First-principles data

With r2SCAN meta-GGA, we obtain for Li2CaAsP (I4mm) (in the unit cell of Li2BaAsP) an avg. NN distance rNN of 2.679 Å and a Ca-site bond length averaged over the 16 nearest neighbours of 3.415 Å.
Calculations on SnTiO3 (R-3c) with DFT (PBEsol) yield a threshold energy for strong absorption (10 per micrometer) of 2.091 eV, a spectral reflectance at 589 nm of 35.72 %, a real refractive index (589 nm) of 3.904 and an absorption index k at 589 nm of 0.495.
With r2SCAN meta-GGA, we obtain for Ta2GaC MAX phase (P63/mmc) (biaxial ε∥ = -2%, (0001) plane) a lattice parameter a of 3.046 Å, a lattice constant c of 13.83 Å, a calculated density of 13.26 g/cc, an avg. NN distance rNN of 2.327 Å, a minimum first-shell distance around C of 2.166 Å and a longest C bond length in the first coordination shell of 2.166 Å. As measured, unstrained Ta2GaC (P63/mmc) has a = 3.104, c = 13.57 Å (cell quoted from ICSD 617926) and a density of 13.05 g/cm³ (theoretical density from lattice parameters).
Calculations on brannerite-type ZnV2O6 (C2/m) with WC yield a calculated band gap of 2.19 eV. In experiments on it, the band gap is 2.09 eV (powder, diffuse reflectance).
Calculations on CaGa2Te4 (P-42m) with HSE06 hybrid DFT yield a calculated band gap of 1.26 eV.
With r2SCAN meta-GGA, we obtain for beta-cristobalite SiO2 (I-42d) (-1.2% biaxial strain in the (100) plane) a V/N of 14.6 Å³ per atom. In the lab, unstrained SiO2 (P3121) shows a volume of 12.58 Å³/atom (diffraction).
Calculations on Ca2Ni4AgSb3 (P-4m2) with r2SCAN meta-GGA yield a lattice parameter a of 4.335 Å, a lattice constant c of 10.14 Å, a calculated density of 6.865 g/cc and an avg. NN distance rNN of 2.649 Å.
Calculations on AlB2-type CrB2 (biaxial ε∥ = +3%, (0001) plane) with DFT (PBEsol) (remark: doubtful) yield a strain along the (0001) plane normal of -4.086 %.
Calculations on Mn5ZnGa4 (P4/mmm) with DFT (PBEsol) yield a total magnetic moment per atom of 1.23 Bohr magnetons per atom.
With rev-vdW-DF2, we obtain for Cu2Se3 (Cmcm) (biaxial ε∥ = +1.6%, (010) plane) a V/N of 21.3 Å³ per atom.
With HSE06 hybrid DFT, we obtain for GePb8C3 (P3m1) (biaxial ε∥ = +0.5%, (0001) plane) a calculated band gap of 0.00 eV.
With r2SCAN meta-GGA, we obtain for Sr2PtAuGa12 (I4/mmm) ((100) plane strained biaxially by +3%, remaining dimensions unchanged) a calculated band gap of 0.00 eV.
Calculations on Mg3Y3PtCuAl (P-6) with WC (remark: doubtful) yield a density of states within about 0.2 eV of the Fermi energy of 0.824 states/eV per atom.
Calculations on Ta2Nb2VN5 (P-6m2) (biaxial ε∥ = +3%, (0001) plane) with PET-OMAD-S (machine-learned potential) yield a strain energy per atom of 35.07 meV atom⁻¹ and a mean biaxial stress (tension positive) of 17.32 GPa.
Calculations on Sr2CuO2I (R-3m) with HSEsol yield a calculated band gap of 3.98 eV.
With PET-OMAD-S (machine-learned potential), we obtain for Sr2Nb2O7 (Cmc21) (-3% biaxial strain in the (001) plane) a strain energy per atom of 13.09 meV atom⁻¹ and a mean biaxial stress (tension positive) of -4.916 GPa.
With r2SCAN meta-GGA, we obtain for Cd2Pb2SnSe5 (I4/mmm) (pressure: 4 GPa) a lattice parameter a of 4.152 Å, a lattice constant c of 28.93 Å, a calculated density of 7.675 g/cc, an avg. NN distance rNN of 2.813 Å and a Cd-site bond length averaged over the 6 nearest neighbours of 2.883 Å.
Calculations on CsIF2 (R-3m) with DFT (PBEsol) yield a V/N of 32.3 Å³ per atom.
With r²SCAN+rVV10, we obtain for Ge5H10N2Te2 (C2/c) (pressure: 6 GPa) a me* of 0.66 m_e.
Calculations on CsCl-type CoSi (uniaxial strain ε = +1.6% along [001]) with WC yield a total magnetic moment per atom of 0.25 Bohr magnetons per atom.
Calculations on AlB2N2As (Fmm2) with LAK (remark: doubtful: it includes the strain energy of another functional's geometry) yield an E_f of -0.55 eV/atom.
With DFT (PBEsol), we obtain for Y3PdZn2 (P4/mmm) (uniaxial strain ∥ [001]: +2.4%, transverse dimensions constant) a density of states within about 0.2 eV of the Fermi energy of 0.717 states/eV per atom, a strain energy per atom of 3.282 meV atom⁻¹ and a uniaxial stress (tension positive) of 2.529 GPa.
With r²SCAN+D3(BJ), we obtain for SnH3Br (Pmn21) an E_f of -0.09 eV/atom.
Calculations on VMnAl2 (P4/mmm) with DFT (PBEsol) (remark: doubtful) yield a mean Fermi velocity ⟨vF⟩ of 2.850 10⁵ m/s.